First-principles data

As measured, LaLuO3 (perovskite, Pnma) at ambient pressure has an optical gap of 5.6 eV.
Task: estimate the PBE0@PBE result for LaLuO3 [P3m1] (at 4 GPa).
Answer: computed smallest direct gap 7.088 eV

Task: estimate the GGA-PBEsol result for GeSiCSn [Pmn2_1].
Answer: energy of formation 0.18 eV per atom

Q: What does vdW-DF-C09 give for ZrTiBr3Cl3 [P31m] (+1% biaxial strain in the (0001) plane, other dimensions held)?
A: The net moment is 0.04 μB per atom.

Q: What does GGA-PBEsol give for hexagonal close-packed Ni (no spin)?
A: The energy relative to the ferromagnetic start is 49.40 meV per Ni atom.

Q: What does GGA-PBE give for Al7As4Sb3 [R3m]?
A: The hole mass (harmonic mean over directions) is 0.245 m_e.

Task: estimate the GGA-PBEsol result for Mg10GaAs [Amm2].
Answer: density 2.540 g/cm³, mean distance to the nearest neighbour 2.977 Å, lattice constant a 10.19 Å, lattice constant b 3.186 Å, lattice constant c 15.62 Å and mean distance from the Ga site to its 12 nearest neighbours 3.051 Å

In the lab, unstrained K2SnCl6 (Fm-3m) shows a volume of 27.64 Å³/atom (diffraction).
Q: What does PET-OMat-S (machine-learned potential) give for cubic K2SnCl6 [Fm-3m] (+1% uniaxial strain along [111])?
A: The volume is 30.1 Å³ per atom.

Task: estimate the HSEsol result for a two-dimensional (2D) nanosheet of MgP2SnS6.
Answer: computed smallest direct gap 3.136 eV

Task: estimate the MACE-MPA-0 (machine-learned potential) result for AgCuIn [P3m1].
Answer: volume 17.6 Å³ per atom

Task: estimate the GGA-PBEsol result for CoNi2B3 [Cmcm].
Answer: density of states within about 0.4 eV of the Fermi level 0.411 states/eV per atom and energy relative to the Amm2 order 0.711 meV/atom

When BN (hexagonal layered, P63/mmc) is measured, the smallest direct gap is 6.36 eV (film, 300 K, photocurrent excitation spectroscopy).
Task: estimate the PBE0 result for hexagonal BN.
Answer: computed smallest direct gap 5.607 eV

Q: What does GGA-PBEsol give for KAlMo2O8 [P-3m1] (at 1.5 GPa)?
A: The static permittivity is 6.7.